[r2SCAN meta-GGA] PbPdTi (space group F-43m): calculated bandgap energy = 0.44 eV
[r²SCAN+D3(BJ)] tungsten disulfide (space group R-3m): cell volume per atom = 17.9 Å³/atom; vs expt.: WS2 (R3m): volume 17.74 Å³/atom (diffraction)
[HSE12] GaO3Si (space group P-31m), +0.75% shear strain between [1-100] and [0001]: calculated bandgap energy = 5.87 eV
[EAM (force field)] Al2CoFe (space group I41/amd): Hill shear modulus = 37.74 GPa, Hill-averaged Young's modulus = 102.2 GPa, maximum phonon frequency at Γ (simulation cell) = 344.7 cm-1, total energy minus that of the P4/mmm configuration in which 33% of pairs are unlike = -1.925 meV/atom, ν (Hill average) = 0.354, speed of sound (longitudinal, polycrystalline) = 5.607 km/s
[r2SCAN meta-GGA] ordered In1.75Ga0.25AsBi (space group Pm): density ρ = 6.412 g/cc, mean nearest-neighbor separation = 2.701 Å, a = 7.807 Å, b = 4.505 Å, c-axis length = 15.02 Å, β angle of the conventional unit cell = 100.0 deg
[r²SCAN+D4] Sb3S4 (space group R-3m) (remark: doubtful: it includes the strain energy of another functional's geometry): formation energy per atom = -0.18 eV atom⁻¹
[r²SCAN+D4] ordered Mg0.8Zn0.2S (space group R-3m): calculated bandgap energy = 2.38 eV
[DFT (PBEsol)] ordered GaP0.5As0.5 (space group Cm), +1% biaxial strain in the (010) plane: calculated bandgap energy = 0.86 eV; vs expt.: unstrained GaP0.5As0.5 (alloy, F-43m): band gap 2.0 eV (300 K)
[DFT (PBEsol)] Ag4Bi3Mg4Sb (space group I4mm): DOS near E_F (about ±0.4 eV) = 0.221 states/eV per atom, Hill shear modulus = 10.39 GPa, Hill-averaged Young's modulus = 29.36 GPa, elastic stiffness constant C11 = 63.03 GPa, elastic stiffness constant C12 = 50.39 GPa, elastic stiffness constant C13 = 50.32 GPa
[DFT (PBEsol)] MgPb3S3Se (space group R3m): elastic stiffness constant C33 = 96.05 GPa, elastic stiffness constant C44 = 45.60 GPa, median optical transition energy = 3.117 eV, ν (Hill average) = 0.288, speed of sound (longitudinal, polycrystalline) = 3.827 km/s, transverse elastic wave velocity in the polycrystal = 2.089 km/s
[BEEF-vdW] C2LaRu (space group Cmcm), +4.5% shear strain between [001] and [100]: calculated bandgap energy = 0.00 eV
[PET-OMat-S (machine-learned potential)] O8SrTiV2 (space group P-3m1), +3.6% biaxial strain in the (11-20) plane, other dimensions held: strain energy per atom = 17.95 meV/atom, average of the two in-plane principal stresses (tension taken as positive) = 4.855 GPa
[r2SCAN meta-GGA] AtLa3O4 (space group P4/mmm): electron band mass = 1.41 mₑ
[r2SCAN meta-GGA] PtS2SnTe2 (space group Imm2), +1% uniaxial strain along [010]: a = 7.653 Å, b = 7.921 Å, c-axis length = 10.61 Å, density ρ = 6.536 g/cc, mean nearest-neighbor separation = 2.560 Å, shortest center-to-vertex distance in the Sn coordination polyhedron = 2.596 Å
[PET-OMat-S (machine-learned potential)] YPd5Ge2 (space group Immm): formation energy per atom = -0.67 eV atom⁻¹
[DFT (PBEsol)] Cr7Ga (space group I4/mmm) (remark: doubtful): DOS near E_F (about ±0.2 eV) = 0.586 states/eV per atom, spin polarisation of the electronic states near the Fermi level = 5.11 %, Hill shear modulus = 113.5 GPa, Hill-averaged Young's modulus = 266.1 GPa, elastic stiffness constant C11 = 253.5 GPa, elastic stiffness constant C12 = 18.15 GPa
[MS-B86bl] La2Ni3 (space group P-3m1): cell volume per atom = 23.1 Å³/atom; vs expt.: La2Ni3 (Cmce): volume 19.68 Å³/atom (diffraction)
[DFT (PBEsol)] CdHg4SeTe4 (space group Imm2) (remark: without LO-TO splitting): top zone-centre optical mode = 164 cm-1
[N12-SX] V2Pt2Se7Te (space group P3m1), no spin: calculated bandgap energy = 0.00 eV
[DFT (PBEsol)] germanium diselenide (space group Fdd2): cell volume per atom = 28.7 Å³/atom
[MACE-MPA-0 (machine-learned potential)] NaPdAu3C6N6 (space group P312), at 16 GPa: cell volume per atom = 12.8 Å³/atom
[r²SCAN+D4] BSe (space group R-3m), at 4 GPa: cell volume per atom = 15.0 Å³/atom
[r2SCAN meta-GGA] Ta5Mn4Ni (space group P4/mmm), at 12 GPa: (V − V_0)/V_0 = -4.353 %
[vdW-DF-cx+U] La3Pt4Sc (space group P4/mmm) (remark: doubtful): DOS near E_F (about ±0.2 eV) = 0.736 states/eV per atom